At the r²SCAN level, Cr2AlC MAX phase in P63/mmc shows a volume of 11 Å³ per atom.
According to PBE+D3(BJ), KAgO in I4/mmm has a mean electron effective mass of 0.59 electron masses.
At the PBEsol level, AlBN₂ in P-4m2 (shear strain of +3.6% between the [100] and [001] directions) shows a static dielectric constant of 10.
According to PBE, ordered GeCd₀.₅Zn₀.₅O₂ in Cm has a formation energy of -1.1 eV per atom.
According to r²SCAN, In2GaAl2P5 in R3m has a computed band gap of 1.5 eV.
According to PET-OMat-S (machine-learned potential), rutile GeO₂ in P4₂/mnm (-0.75% axial strain in the [110] direction) (remark: without LO-TO splitting) has a highest zone-center phonon frequency of 788 cm⁻¹. When unstrained GeO2 (rutile-type, P42/mnm) is measured, the highest zone-centre phonon is 873 cm⁻¹ (300 K, micro-Raman spectroscopy).
At the PBE+U level, TmGdMnB₂ in Pnma shows a volume of 17 Å³ per atom.
According to SevenNet-0 (machine-learned potential), ordered Sn₀.₂₅Ge₀.₂₅Si₀.₅O₂ in Pm (-2% equibiaxial strain in (010)) has an energy relative to the unstrained cell of 9.829 meV/atom and a mean in-plane stress, positive in tension of -8.467 GPa.
At the PET-OMat-S (machine-learned potential) level, VN in P-62m shows a formation energy of -1.0 eV per atom. In experiments on VN (Fm-3m), the formation enthalpy is -217.2 kJ/mol, or -1.126 eV/atom (298 K).
At the PBE+U level, Ag3NiO3 in P42/mnm shows a largest spin moment on one atom of 0.000 μB.
According to PBEsol, FeB-type MnB (under 1.5 GPa pressure) has a net magnetic moment of 0.9 μB per atom. When MnB (FeB type, Pnma) at ambient pressure is measured, the saturation moment per atom is 0.915 μB.
According to r²SCAN, CdGaS₂Cl in P2/m (remark: doubtful) has a hole mass (harmonic mean over directions) of 0.794 m_e.